Calculated properties

| crystal | space group | theory | remark | result | experimental value |
|---|---|---|---|---|---|
| Hf-Ti-Ru compound HfTi5Ru6 | No. 71 | r2SCAN meta-GGA | - | mean imaginary dielectric constant ε₂ due to interband transitions at wavelengths of 800 to 2500 nm 18 | - |
| NaHoWO8Se | No. 82 | HSE06 hybrid DFT | 4f levels left out | calculated smallest direct gap 6.01 eV; calculated SOC-corrected band gap 5.99 eV; calculated smallest same-k valence-to-conduction gap with SOC 5.99 eV | - |
| La-Ni-Rh-Ga compound LaNiRhGa2 | No. 129 | r2SCAN meta-GGA | - | heat of formation -0.7 eV/atom | - |
| La-Zn compound LaZn4 | No. 139 | r2SCAN meta-GGA | - | atomic volume 19 Å³/atom | LaZn4 (Cmcm): volume = 20.01 Å³/atom (296 K, diffraction) |
| bismuth magnesium gold telluride BiMgAuTe3 | No. 11 | r2SCAN+rVV10 | - | C11 53.8 GPa; C12 29.0 GPa; C13 13.3 GPa; C22 72.1 GPa; C23 19.3 GPa; C33 70.2 GPa | - |
| C11b CuHf2 | - | r2SCAN meta-GGA | - | dip position in the reflection spectrum 620 nm; reflectance at the dip 50 % | - |
| L10 GaFeNi2 | No. 139 | r2SCAN meta-GGA | - | average atomic basin volume of nickel from Bader analysis 12.0 Å3; average atomic basin volume of iron from Bader analysis 10.7 Å3; average atomic basin volume of gallium from Bader analysis 12.0 Å3 | - |
| MnSeO4 | Cmcm | r2SCAN+U | - | valence-band separation Ev1 − Ev2 within the VBM spin channel 0.40 eV | - |
| Cr-Co-Al compound CrCo4Al5 | No. 123 | r2SCAN meta-GGA | - | average atomic basin volume of chromium from Bader analysis 15.3 Å3; average atomic basin volume of cobalt from Bader analysis 18.3 Å3; average atomic basin volume of aluminum from Bader analysis 6.4 Å3 | - |
| La4GaCBi | No. 63 | r2SCAN meta-GGA | - | EFG tensor eigenvalue Vzz for Bi -19.4 ×10²¹ V/m²; (Vxx − Vyy)/Vzz at the Bi site 0.62; magnitude of the Bi quadrupole coupling constant 198 MHz; highest nuclear quadrupole resonance frequency of bismuth 31.9 MHz | - |
| Cs2SrMgI6 | Fm-3m | r2SCAN+rVV10 | - | atomic volume 45 Å³/atom | - |
| Ti8Rh7Al15 | Imm2 | r2SCAN meta-GGA | - | mean net atomic charge of Ti from Bader analysis 1.20 e; mean net atomic charge of Rh from Bader analysis -3.99 e; mean net atomic charge of Al from Bader analysis 1.22 e | - |